Simulation summary

r2SCAN, with independent particles predicts that WNiB2 [Pmma, No. 51] has an imaginary part of the film's refractive index at 193 nm of 2.09, a real part of the film's complex refractive index at 193 nm of 2.20 and a thickness giving an optical density (OD) of 3 at a wavelength of 193 nm of 50 nm.
r2SCAN gives Ag5Te4 [Pmm2, No. 25] a volumetric mass density of 7.33 g/cm³, a signed distance to the hull of all other phases (positive above) of 69 meV/atom, a cohesive energy of the solid of 2.62 eV per atom and a DOS at the Fermi level of 0.54 per eV per atom.
r2SCAN+U predicts that cupric oxide [P2_1/c, No. 14] has a V/N of 9.9 Å³/atom. When CuO (C2/c) is measured, the volume is 9.85 Å³/atom (diffraction).
Boltzmann equation in PET-MAD, on a structure that the potential relaxed and DFT didn't gives lanthanum oxyselenide [P-3m1, No. 164] (temperature: 300, grain: 50) a relative coherence contribution to the lattice thermal conductivity at 300 K (BTE, machine-learned potential) of 1.34 %, a fraction of the scattering of heat-carrying phonons arising from four-phonon (4ph) processes at 300 K in a Boltzmann transport calculation with a machine learning interatomic potential (MLIP) of 6.1 %, a mean free path above which phonons carry half of the heat at 300 K (Boltzmann transport, machine-learned potential) of 34.5 nm, an aa component of the lattice thermal conductivity tensor at 300 K (phonon Boltzmann equation, ML interatomic potential) of 8.76 W/m·K, a κ_ph,b (300 K, MLIP + BTE) of 8.76 W/m·K and a c-axis κ_lat at 300 K from Boltzmann transport with a machine-learned force field of 7.27 W/m·K.